CsGdZnSe3 (Cmcm): theory against experiment

Volume. Calculations give 31.95 Å³/atom with PBE+U, 31.81 Å³/atom with PBE and 30.06 Å³/atom with r2SCAN+rVV10. Measurements give 30.14 Å³/atom (153 K, diffraction).

Density. Calculations give 5.15 g/cm³ with PBE and 5.46 g/cm³ with r2SCAN+rVV10. In the lab it is 5.439 g/cm³ (orthorhombic, 153 K, X-ray density).